CdZnS2 (P3m1), +1% biaxial strain in the (0001) plane, other dimensions held by GGA-PBEsol -> directionally averaged hole effective mass (harmonic mean) 0.395 m_e, strain energy E_s 1.632 meV per atom, mean biaxial stress (tension positive) 1.438 GPa
hcp Ag (No. 194), uniaxial strain ε = -0.5% along [0001] by EAM (force field) (remark: without LO-TO splitting) -> highest-frequency Γ mode without LO–TO splitting 169 cm^-1
TiTaSiGe (No. 47) by MACE-MPA-0 (machine-learned potential) -> mean atomic volume 16 Å3/atom
K2ReF4Cl2 (P4/mmm), at 3 GPa by GGA-PBE -> spin polarisation near the Fermi level -9.50 %, maximum site-projected spin moment 2.247 μB
CaSnO3 (R-3) by optB88-vdW -> electron band mass 0.39 m_e
Mn2AuAl (Pmmm), -1.5% biaxial strain in the (001) plane by GGA-PBEsol -> length of lattice vector a 2.760 Å, b 3.648 Å, lattice parameter c 5.488 Å, D_calc 10.03 g cm⁻³, mean nearest-neighbour distance 2.630 Å, shortest Au nearest-neighbour distance 2.707 Å
LiHTaNbO6 (No. 146) by DFT-LDA -> calculated band gap E_g 3.5 eV
Bi2O2Se (No. 139), biaxially strained by +1.6% in the (110) plane by GGA-PBEsol -> calculated band gap E_g 0.4 eV
B2 PtAl (No. 221) by MACE-MPA-0 (machine-learned potential) (remark: without LO-TO splitting) -> highest-frequency Γ mode without LO–TO splitting 189 cm^-1
LuPb2NbO6 (No. 123) by r²SCAN -> mean atomic volume 14 Å3/atom
InAgSe (No. 123), under 15 GPa pressure by GGA-PBEsol -> mean atomic volume 22 Å3/atom
WO3 (No. 63), uniaxial strain ε = +3.6% along [001] by r²SCAN -> mean atomic volume 14 Å3/atom [experiment: unstrained WO3 (P21/c): volume = 13.22 Å³/atom (diffraction)]
RuCoH3 (No. 63) by GGA-PBE -> mean density of states in a window of roughly ±0.2 eV centred on E_F 0.705 states/eV per atom, spin polarisation near the Fermi level -62.32 %, maximum site-projected spin moment 1.444 μB
Ga4PN2Sb (No. 121) by GGA-PBEsol -> formation energy from the elements 0.0 eV atom⁻¹
BaPbN2C2S2Cl2 (No. 6), ε = -2.4% along [010], all other strain components zero by GGA-PBEsol -> strain energy E_s 2.262 meV per atom, uniaxial stress σ (positive in tension) -1.273 GPa
Sn2CGe (No. 160), uniaxial strain ε = +1% along [1-100] by MACE-MPA-0 (machine-learned potential) -> strain energy E_s 0.465 meV per atom, uniaxial stress σ (positive in tension) 0.677 GPa